Formula	Symmetry	System	observed	Method	Result
trigonal potassium rhodium telluride (KRhTe2)	P-3m1	(10-10) surface, 14.1 Å film	-	HSE	theoretical smallest direct gap 1.123 eV
LaVO4	P21/c	P substituting for V, 12.5% P	undoped LaVO4 (monoclinic monazite, P21/c): band gap = 3.5 eV (powder)	B1WC	theoretical widest gap near the Fermi level 5.125 eV; theoretical gap between filled and empty levels 5.125 eV
triclinic indium sulfide (In3S4)	P-1	S-site P (5-fold site), 1 in 20	-	PET-OMat-S (machine-learned potential)	substitution energy 0.74 eV
monoclinic Co-Ni-Cu compound CoNi2Cu3	Pm	-	-	HSE12s	theoretical band gap 0.00 eV